Simulation summary

Task: estimate the MACE-MPA-0 (machine-learned potential) result for SnZn2Ag (F-43m).
Answer: C11 33.12 GPa, C12 64.92 GPa and C44 -20.05 GPa

Task: estimate the GGA-PBE result for CoIrGeSi (P21) (-1.5% uniaxial strain along [100]).
Answer: V/N 13.2 Å³/atom

Task: estimate the MACE-MPA-0 (machine-learned potential) result for CoRuSi4 (R-3m) (remark: doubtful: it relaxed to a cell whose proportions differ from the given one's by over 8%; without LO-TO splitting).
Answer: maximum zone-center phonon frequency (no LO-TO splitting) 334 1/cm

Task: estimate the r²SCAN result for CeIn2As2 (P-3m1) (on the lattice of Li2CeAs2).
Answer: density of states within about 0.2 eV of the Fermi energy 0.936 states/eV per atom

Q: What does DFT-LDA give for Hf2IrAgSn2 (R3m) (-0.8% uniaxial strain along [1-100])?
A: The average transverse strain is 0.247 %.

Task: estimate the GW (G0W0 from PBE) result for MoWSe2Te2 (P3m1) (remark: doubtful).
Answer: theoretical Eg 0.84 eV

Q: What does GGA-PBE give for Ga2PbTe4 (I-4m2)?
A: The formation energy per atom is -0.09 eV per atom.

Task: estimate the RPBE result for an ultrathin sheet of SnZrS4 (on the lattice of TiSnS4).
Answer: ionization energy 6.25 eV

Task: estimate the PET-OMat-S (machine-learned potential) result for ZrN (P63/mmc) (+1.5% shear strain between [11-20] and [0001]).
Answer: strain-induced change in total energy 0.982 meV per atom and σ_shear 1.716 GPa

Task: estimate the DFT-LDA result for hcp Co (P63/mmc) (+2.4% biaxial strain in the (0001) plane).
Answer: density of states within about 0.2 eV of the Fermi energy 0.908 states/eV per atom, spin polarization ratio near the Fermi energy -52.67 % and largest local spin magnetic moment μ_spin 1.593 Bohr magnetons
When unstrained Co (P63/mmc) is measured, the ordered moment is 1.71 μB (powder, for Co).

Q: What does r²SCAN give for 2H-SiC (P63mc) (-1.5% uniaxial strain along [0001])?
A: The frequency of the lowest Γ-point optical mode (negative values denote imaginary frequencies) is 271.0 1/cm.

Task: estimate the GGA-PBE result for Ti3LaSrLiO9 (P3m1).
Answer: V/N 12.1 Å³/atom

Q: What does PBE+D3(BJ) give for Ga4Te2SeS (P3m1) (-2.4% uniaxial strain along [11-20])?
A: The strain-induced change in total energy is 3.837 meV per atom and the uniaxial stress (tension positive) is -1.921 GPa.

Q: What does HSE06@PBE give for argutite (GeO2) (+1.5% biaxial strain in the (001) plane)?
A: The theoretical Eg is 2.85 eV.
Experimentally, unstrained GeO2 (rutile, P42/mnm) has an optical gap of 5.35 eV (direct-allowed transition).

Q: What does GGA-PBEsol give for Al2B2N3Sb (P3m1)?
A: The unit cell dimension a is 3.119 Å, the c-axis lattice parameter is 10.52 Å, the calculated density is 4.483 g/cc, the mean NN distance is 1.736 Å, the distance from aluminum to the closest atom in its first coordination shell is 1.891 Å and the longest Al bond length in the first coordination shell is 1.901 Å.

Q: What does PET-OMat-S (machine-learned potential) give for Au3FeZr2 (R-3m) (remark: without LO-TO splitting)?
A: The maximum zone-center phonon frequency (no LO-TO splitting) is 276 1/cm.